{"compound": "MgCdPb₂As₄", "space_group": "I4̄", "method": "TPSS", "remark": "doubtful: it includes the strain energy of another functional's geometry", "formation energy from the elements [eV per atom]": -0.04}
{"compound": "InHOSe", "space_group": "P2₁/m", "method": "HLE16", "calculated VBM–CBM gap [eV]": 1.83}
{"compound": "InAl₃PAs₃", "space_group": "Pmm2", "system": "-2% strain applied along the [010] axis", "method": "DFT-PBEsol", "remark": "doubtful", "static dielectric constant": 12.4}
{"compound": "Hg₄ZnS₄Se", "space_group": "R3m", "system": "same cell size and shape as Cd₄ZnS₄Se", "method": "DFT-r2SCAN", "remark": "doubtful: the gap is so narrow that the bands may be crossed or inverted", "calculated lowest direct bandgap [eV]": 0.100}
{"compound": "In₄SiGeS₂Te₄", "space_group": "Amm2", "system": "at 1.5 GPa", "method": "DFT-PBEsol", "density of electronic states g(E) within roughly 0.4 eV on either side of the Fermi level [states/eV per atom]": 0.391}
{"compound": "RbAlBr3Cl3", "space_group": "P1", "method": "MACE-MPA-0 (machine-learned potential)", "mean atomic volume [Å³ per atom]": 39.8}
{"compound": "Sr₉PN₅", "space_group": "Cm", "method": "PET-OMat-S (machine-learned potential)", "mean atomic volume [Å³ per atom]": 24.0}
{"compound": "SrYAl4", "space_group": "I-4m2", "method": "PET-OMat-S (machine-learned potential)", "remark": "without LO-TO splitting", "top zone-centre optical mode [1/cm]": 393}
{"compound": "TaZr₃CN₃", "space_group": "P4mm", "method": "DFT (LDA)", "remark": "doubtful: it includes the strain energy of another functional's geometry", "formation energy from the elements [eV per atom]": -1.68}
{"compound": "Sr₂Ni₂Si₅Ge", "space_group": "Amm2", "system": "at 4 GPa", "method": "DFT-HSE06", "calculated VBM–CBM gap [eV]": 0.00}
{"compound": "Al₂BiSbTe₄", "space_group": "P2/m", "system": "at 2 GPa", "method": "DFT-r2SCAN", "lowest Γ-point phonon frequency excluding acoustic modes (imaginary reported as negative) [1/cm]": -27.42}
{"compound": "LaYRu2Co2B4", "space_group": "C222", "method": "DFT-HSE06", "lowest Γ-point phonon frequency excluding acoustic modes (imaginary reported as negative) [1/cm]": 113.3}
{"compound": "HfRhPtZn", "space_group": "I4̄m2", "method": "DFT-r2SCAN", "mean atomic volume [Å³ per atom]": 15.5}
{"compound": "CdZn₄Se₄Te", "space_group": "Imm2", "system": "at 2 GPa", "method": "DFT-HSE06", "remark": "without LO-TO splitting", "top zone-centre optical mode [1/cm]": 237}
{"compound": "BaAuSn", "space_group": "P63/mmc", "system": "+1.5% biaxial strain in the (11-20) plane, other dimensions held", "method": "DFT-r2SCAN", "remark": "without LO-TO splitting", "top zone-centre optical mode [1/cm]": 142}
{"compound": "vanadium(II) oxide", "space_group": "P4/nmm", "method": "DFT (LDA)", "density of electronic states g(E) within roughly 0.2 eV on either side of the Fermi level [states/eV per atom]": 0.676, "Fermi-surface average of vF [10⁵ m/s]": 3.821}
{"compound": "BaSrCdB₂O₆", "space_group": "Cm", "method": "SCAN+rVV10", "electron effective mass m* [mₑ]": 0.46}
{"compound": "elemental sulfur", "space_group": "P3₂21", "system": "sheared by +1.2% between the [11̄00] and [112̄0] axes", "method": "HSE06+D3", "lowest Γ-point phonon frequency excluding acoustic modes (imaginary reported as negative) [1/cm]": 18.34}
{"compound": "Cu₂AlBSe₄", "space_group": "I4̄", "method": "PET-OMAD-S (machine-learned potential)", "remark": "without LO-TO splitting", "top zone-centre optical mode [1/cm]": 541}
{"compound": "Li3TaS4", "space_group": "P-43m", "method": "DFT-PBEsol", "lowest Γ-point phonon frequency excluding acoustic modes (imaginary reported as negative) [1/cm]": 86.96, "one-third of the trace of the high-frequency dielectric tensor": 3.051, "directionally averaged lattice thermal conductivity κL at 300 K [W/m·K]": 2.065, "mean κ_lat of the monoisotopic crystal at T = 300 K [W/m·K]": 2.065, "polarization-averaged long-wavelength refractive index": 1.747, "birefringence Δn (ne − no)": 0.000}
{"compound": "MgHN", "space_group": "Ama2", "method": "PET-OMat-S (machine-learned potential)", "mean atomic volume [Å³ per atom]": 9.8, "observed": "MgHN (P6/m): volume 11.87 Å³/atom (300 K, diffraction)"}
{"compound": "YSc₃Al₄Sn₄", "space_group": "Cm", "method": "DFT-PBEsol", "density of electronic states g(E) within roughly 0.4 eV on either side of the Fermi level [states/eV per atom]": 0.417, "G_VRH [GPa]": 33.17, "Young's modulus (Voigt–Reuss–Hill average) [GPa]": 86.71, "Poisson's ratio (Hill)": 0.307, "longitudinal sound speed in the polycrystalline material [km/s]": 4.769, "shear sound speed (polycrystalline) [km/s]": 2.518}
{"compound": "K4TeSe", "space_group": "P4/mmm", "method": "PBEsol+D3(BJ)-ATM", "bulk elastic modulus [GPa]": 18}
{"compound": "TiTaRuAl", "space_group": "Pmmm", "method": "DFT-r2SCAN", "density of electronic states g(E) within roughly 0.2 eV on either side of the Fermi level [states/eV per atom]": 0.723, "Fermi-surface average of vF [10⁵ m/s]": 4.110, "orientationally averaged unscreened plasma frequency [eV]": 5.011, "⟨ρλ⟩ (orientational average) [10⁻¹⁶ Ω m²]": 9.937}
{"compound": "Sc₄As₃Te", "space_group": "Cmmm", "method": "DFT-PBEsol", "formation energy from the elements [eV per atom]": -1.39}
{"compound": "CaAl₂B₂O₇", "space_group": "R32", "method": "PET-MAD-S 1.6 (machine-learned potential)", "G_VRH [GPa]": 34.33, "Young's modulus (Voigt–Reuss–Hill average) [GPa]": 92.80, "C11 [GPa]": 195.1, "C12 [GPa]": 64.82, "C13 [GPa]": 61.85, "C33 [GPa]": 172.5}
{"compound": "CdZnTe2", "space_group": "Pmm2", "system": "+2% biaxial strain in the (001) plane, other dimensions held", "method": "GW (G0W0 from r²SCAN)", "calculated lowest direct bandgap [eV]": 1.741}
{"compound": "SrAuH₃", "space_group": "R3m", "method": "DFT-PBEsol", "mean atomic volume [Å³ per atom]": 13.5}
{"compound": "Rb₂HOBr", "space_group": "P2₁/m", "system": "-0.5% strain applied along the [001] axis", "method": "PBEsol+D3(BJ)", "calculated VBM–CBM gap [eV]": 3.36}
{"compound": "GaBP2", "space_group": "P-4m2", "system": "-1.6% uniaxial strain along [100]", "method": "DFT-PBEsol", "calculated VBM–CBM gap [eV]": 0.00}
{"compound": "NaGaSeTe", "space_group": "I2₁2₁2₁", "method": "DFT-PBEsol", "remark": "without LO-TO splitting", "top zone-centre optical mode [1/cm]": 243}
{"compound": "BaCa3Al8", "space_group": "P3m1", "method": "DFT-PBEsol", "bulk elastic modulus [GPa]": 54}